Calculated properties

Formula & Space group & System & Method & Remark & Volume per atom [Å3/atom] & observed \\
\hline
GaAlB2N4 & Pm & - & DFT-LDA & - & 8.1 & - \\
BaPbBO3Br & P3 & (0001)-plane biaxial strain: -1.2% & r²SCAN-L & - & 22.7 & - \\
Mg2CdZnSe4 & Pmm2 & - & DFT-LDA & - & 25.3 & - \\
CdSiN2 & I-42d & - & PET-OMat-S (machine-learned potential) & - & 12.1 & - \\
Sc2NbZn & P4/mmm & - & MACE-MPA-0 (machine-learned potential) & - & 19.9 & - \\
LaAuO2 & R-3m & - & MACE-MPA-0 (machine-learned potential) & - & 19.6 & - \\
WMoSi4 & P4/mmm & - & r2SCAN meta-GGA & - & 13.4 & - \\
baddeleyite-type TaNO & - & (001)-plane biaxial strain: -2% & r2SCAN meta-GGA & - & 10.4 & unstrained TaNO (P21/c): volume = 10.76 Å³/atom (diffraction) \\
Sn3TeSe5 & R3 & (0001)-plane biaxial strain: +0.75% & DFT-LDA & - & 25.7 & - \\
TiPt3 & I4/mmm & - & rMS-RPBEl & - & 14.9 & TiPt3 (P-3m1): volume = 14.61 Å³/atom (diffraction) \\
barium metaniobate & C2/m & - & r2SCAN meta-GGA & - & 15.7 & BaNb2O6 (P21/c): volume = 13.86 Å³/atom (diffraction) \\
CuHg2GaSe4 & I-4 & - & r²SCAN+rVV10 & - & 25.0 & - \\
CaAg2Sn3 & P6/mmm & - & HSE06 hybrid DFT & - & 25.8 & - \\
Li2Zn2AsP & Cm & - & vdW-DF2 & - & 18.0 & - \\
MnNiO2 & Cmmm & - & rigid-ion Morse (force field) & doubtful & 10.0 & - \\
B3N2P & I-4m2 & P = 6 GPa & PET-MAD-S 1.6 (machine-learned potential) & - & 7.4 & - \\
Ta2Nb2AsP3 & Cm & - & r²SCAN+SOC & - & 16.2 & - \\
Al2Tl2SSe3 & P3m1 & - & r2SCAN meta-GGA & - & 23.1 & - \\
thortveitite-type indium disilicate & - & uniaxially strained by +2% along [001] & PET-MAD-S 1.6 (machine-learned potential) & - & 12.1 & unstrained In2Si2O7 (C2/m): volume = 11.89 Å³/atom (300 K, diffraction) \\
Cu2SnTe3 & Cm & - & HSE06 hybrid DFT & - & 29.0 & - \\
Li2HfIn3 & P4/mmm & - & r2SCAN meta-GGA & - & 19.5 & - \\
Mg3NiSc4 & Im-3m & - & GGA-PBEsol & - & 20.3 & - \\
HfSnO4 & Pmn21 & - & GGA-PBEsol & - & 10.1 & - \\
VAu3 & I4/mmm & - & BLYP & not the ground state & 18.6 & - \\
CaMgPH & R-3m & (11-20)-plane biaxial strain: +1% & HSE06 hybrid DFT & - & 18.8 & - \\
Cd3In2GaP3Se3 & Cm & at 2 GPa & r2SCAN meta-GGA & - & 25.3 & - \\
CsCl-type YIn & - & - & GGA-PBEsol & - & 25.5 & volume = 27.65 Å³/atom (diffraction) \\
CdSc3Ag2 & P4/mmm & - & HSE06 hybrid DFT & - & 20.9 & - \\
Pd2InTi & P4/mmm & - & TPSS & - & 16.7 & - \\
HfTa3CN3 & Pm-3m & - & HSE03 & - & 10.9 & - \\
cadmium sulfide & P42/mnm & uniaxially strained by -1.2% along [110] & GGA-PBEsol & - & 25.9 & unstrained CdS (F-43m): volume = 24.81 Å³/atom (diffraction) \\
Ba2CuO2F & R-3m & - & GGA-PBEsol & - & 21.1 & - \\